{"formula": "NiAs2", "sg": "C2/c", "case": "(001) surface, 7.9 Å film", "xc": "PBEsol", "specific surface energy [J/m^2]": 1.11}
{"formula": "Sc₂YInO₆", "sg": "R3", "case": "neutral scandium interstitial, 40-atom cell", "xc": "r2SCAN", "total spin moment per cell [μ_B]": 1, "maximum local spin moment [μ_B]": 0.146}
{"formula": "Ta₃NbO₁₀", "sg": "Amm2", "case": "neutral niobium interstitial, 28-atom cell", "xc": "WC", "total spin moment per cell [μ_B]": 1, "maximum local spin moment [μ_B]": 0.328}
{"formula": "Sc₂AlRu₃", "sg": "P3̄m1", "xc": "revPBE", "density of states within about 0.4 eV of the Fermi energy [states/eV per atom]": 0.860}
{"formula": "AlN", "case": "(110)-cut slab, about 9 Å thick", "xc": "PBEsol", "E_vac − E_VBM [eV]": 4.58}
{"formula": "tetragonal SrTiO₃(1 0 0) surface", "case": "8.2 Å film", "xc": "PBEsol", "CBM depth below vacuum [eV]": 3.76, "experiment": "SrTiO3 (perovskite, Pm-3m): electron affinity 4.1 eV (single crystal)"}
{"formula": "ScGaIn₂O₆", "sg": "R3", "xc": "PBE", "remark": "doubtful", "directionally averaged hole effective mass (harmonic mean) [m_e]": 1.970}
{"formula": "In2PSb", "sg": "R-3m", "case": "(11-20) surface, 8.0 Å film", "xc": "PBE+D4", "remark": "doubtful: it includes the strain energy of another functional's geometry", "specific surface energy [J/m^2]": 0.73}